## tetragonal NaK3S2 (P-4m2, No. 115)
SevenNet-0 (machine-learned potential) results
formation energy: -1.05 eV/atom

## rhombohedral Al3GaBSb5 (R3m, No. 160)
HSE06 results
volume: 27.0 Å³/atom

## monoclinic SnCdCu2SSe3 (Cm, No. 8), +3% strain along [010], no Poisson relaxation
HSE06 results
theoretical band gap: 0.71 eV

## monoclinic Zn2Mg2SeS3 (C2, No. 5)
r²SCAN+D3(BJ)-ATM results
mean electronic relative permittivity: 4.681
long-wavelength refractive index (mean over directions): 2.164

## Co3PtN (Pm-3m), +2% biaxial strain in the (001) plane
r²SCAN+rVV10 results
magnetic moment: 1.13 μB/atom

## orthorhombic Nb2Hf2CN2 (Imm2, No. 44)
HSE06 results
lowest optical phonon at the zone centre (negative if imaginary): 129.9 cm⁻¹

## tetragonal NbCaNO2 (P4mm, No. 99)
LDA results
theoretical smallest direct gap: 1.622 eV

## In4AlP4As (I-4m2)
r²SCAN+rVV10 results
formation energy: -0.41 eV/atom

## rhombohedral Ga2TeSe (R-3m, No. 166)
HSE06 results
lowest optical phonon at the zone centre (negative if imaginary): 69.02 cm⁻¹

## trigonal Al3GaPAs3 (P3m1, No. 156)
optB88-vdW results
remark: doubtful: it includes the strain energy of another functional's geometry
formation energy: -0.54 eV/atom

## TaNbSi (Fmmm)
HSE06 results
density of states within about 0.2 eV of the Fermi level: 0.403 states/eV per atom

## rhombohedral Al3Ga4InAs8 (R3m, No. 160)
PET-OMat-S (machine-learned potential) results
lowest optical phonon at the zone centre (negative if imaginary): 28.75 cm⁻¹
mean lattice thermal conductivity at 300 K: 15.88 W/(m K)
lattice thermal conductivity across the c axis at 300 K: 19.37 W/(m K)
lattice thermal conductivity along the c axis at 300 K: 8.916 W/(m K)
mean lattice thermal conductivity at 300 K with a single isotope of each element: 16.01 W/(m K)

## rhombohedral B2Al5As4Sb3 (R3m, No. 160)
PBEsol results
formation energy: 0.02 eV/atom

## As2O3 (P31c), at 5 GPa
r²SCAN results
volume: 13.0 Å³/atom
lab value: As2O3 (P21/c) at ambient pressure: volume 16.34 Å³/atom (298 K, diffraction)

## Mo5W3 (P4/mmm)
HSE06 results
density of states within about 0.2 eV of the Fermi level: 0.384 states/eV per atom

## orthorhombic CsHO (Cmc2_1, No. 36), (001)-plane biaxial strain: +3%, cell clamped out of plane
PBEsol results
static dielectric constant: 15.6

## monoclinic AlInTe2 (Cm, No. 8)
PBEsol results
volume: 29.7 Å³/atom

## half-Heusler PdYSb
PET-OMAD-S+D3(BJ) (machine-learned potential) results
volume: 22.2 Å³/atom

## monoclinic RuNi3Zn2Ca4 (Cm, No. 8)
LDA results
remark: doubtful: it includes the strain energy of another functional's geometry
formation energy: -0.19 eV/atom

## monoclinic RhBiI6 (C2, No. 5)
HSE06+D3(BJ) results
theoretical band gap: 1.78 eV

## cubic Ni3Sb (Pm-3m, No. 221)
GW (G0W0 from PBEsol) results
theoretical band gap: 0.00 eV

## W5Mo4 (I4/mmm), at 5 GPa
r²SCAN results
remark: without LO-TO splitting
highest zone-center phonon: 264 cm-1

## rhombohedral CuGeBiTe (R3m, No. 160)
r²SCAN results
density of states within about 0.2 eV of the Fermi level: 0.159 states/eV per atom
mean Fermi velocity: 5.277 10⁵ m/s

## tetragonal NbCsNa2O4 (I-42m, No. 121), (001) in-plane biaxial strain of -2%
HISS results
lowest optical phonon at the zone centre (negative if imaginary): 91.01 cm⁻¹

## tetragonal Li2K2SeTe (P4mm, No. 99), -2.4% uniaxial deformation along [110]
mBEEF results
theoretical band gap: 3.31 eV

## orthorhombic AlVZr2N2 (Imm2, No. 44), at the lattice parameters of Ti2VAlN2
PBEsol results
Drude plasma energy (mean over directions): 3.431 eV
resistivity times mean free path, ρλ (mean over directions): 12.27 10⁻¹⁶ Ω m²

## monoclinic Pb2SrRb2Se4 (C2/m, No. 12)
PBEsol results
formation energy: -1.04 eV/atom

## LiCu2Ge (Fm-3m)
MS2 results
density of states within about 0.2 eV of the Fermi level: 0.227 states/eV per atom
mean Fermi velocity: 11.01 10⁵ m/s

## monoclinic HgTeS2 (C2/m, No. 12)
MACE-MPA-0+D3(BJ) (machine-learned potential) results
remark: doubtful: it relaxed to a cell whose proportions differ from the given one's by over 8%
volume: 24.8 Å³/atom

## hexagonal BeNaP (P-6m2, No. 187)
PET-OMAD-S (machine-learned potential) results
elastic constant C44: 16.85 GPa
Poisson's ratio (Hill average): 0.211

## tetragonal Hg4MgSTe4 (I-4m2, No. 119), (001) in-plane biaxial strain of +1.5%
PBEsol results
lowest optical phonon at the zone centre (negative if imaginary): 15.04 cm⁻¹

## tetragonal Cu2MgCa3 (P4/mmm, No. 123)
PBEsol results
formation energy: -0.02 eV/atom